Compound	Symmetry	Theory	Cell volume per atom [Å³ per atom]	experiment
CaAuInGa	C2/m	r2SCAN	21.6	-
Li3Hg2In3Te8	P-4	HSE06	33.7	-
ZnNS3	C2/m	HSE06+D3(BJ)	16.5	-
CsRbTl2Hg2S4	P2	PET-OMAD-S (machine-learned potential)	33.6	-
Na8SeO3	Pm-3m	r2SCAN	16.6	-
MgZn2S3	P3m1	PBEsol	20.3	-
Ta2AsP	Pmc21	mBEEF	16.4	-
Nb3Rh	P4/mmm	PET-OMAD-S (machine-learned potential)	16.5	Nb3Rh (Pm-3n): volume = 16.73 Å³/atom (diffraction)